Computed values

compound & symmetry & system & measured & method & remark & result \\
\hline
Au3GaMg4 & P4/mmm & - & - & SevenNet-l3i5 (machine-learned potential) & without LO-TO splitting & highest phonon wavenumber at q = 0 (without LO–TO splitting) 229 cm-1 \\
antiperovskite Mg3NAs & Pm-3m & at 2.5 GPa & - & PBEsol & without LO-TO splitting & highest phonon wavenumber at q = 0 (without LO–TO splitting) 581 cm-1 \\
rock-salt cesium fluoride & - & uniaxially strained by +1.6% along [001] & - & PBEsol & - & electron band mass 0.40 m_0 \\
Al3Ca2Rh & R-3m & - & - & PBEsol & - & near-Fermi-level density of states (DOS, window half-width ≈ 0.2 eV) 0.503 states/eV per atom; modulus of rigidity (Hill average) 51.66 GPa; Young's modulus (Voigt–Reuss–Hill average) 127.5 GPa; elastic stiffness c11 143.0 GPa; elastic stiffness c12 42.52 GPa; elastic stiffness c13 47.89 GPa \\
Ba3O7Sr4 & Immm & uniaxially strained by -2.4% along [001] & - & rigid-ion Morse (force field) & - & average volume per atom 18.5 Å³/atom \\
In2SSe2 & C2/m & - & - & PET-MAD-S 1.6 (machine-learned potential) & - & average volume per atom 25.4 Å³/atom \\
PVZr & P-62m & - & - & AM05 & - & magnetic moment 0.29 μ_B/atom \\
La3Au3BiSbPH3 & R3 & - & - & HSEsol & - & aggregate shear-wave velocity VS 2.169 km/s; Debye characteristic temperature from elastic data 266.6 K \\
AlNaO4Zr & I-4 & - & - & PBEsol & - & Debye characteristic temperature from elastic data 338.8 K \\
CuHfZr2 & P4/mmm & - & - & PBEsol & - & E_f -0.10 eV/atom \\
SrCaPt2Cd & Imm2 & - & - & PBEsol & - & K0 77 GPa \\
ordered Ga0.25Al0.75N & C2/m & -3% biaxial strain in (001), no Poisson relaxation & Ga0.25Al0.75N (alloy, wurtzite, P63mc): band gap 5.25 eV (film, 300 K, deep-UV photoluminescence) & HSE12 & - & computed direct gap Eg,dir 6.177 eV \\
HfInIr2 & Fm-3m & - & - & LDA & - & E_f -0.62 eV/atom \\
Fe2Re2ScTi & Imm2 & - & - & PBEsol & - & magnetic moment 0.44 μ_B/atom \\
PdRu3Y4 & P4/mmm & - & - & r2SCAN+SOC & - & E_f -0.50 eV/atom \\
AlGaSc6Si4 & C2/m & - & - & r²SCAN & - & average distance between Al and its 8 nearest neighbours 2.747 angstrom; average distance between Ga and its 8 nearest neighbours 2.776 angstrom \\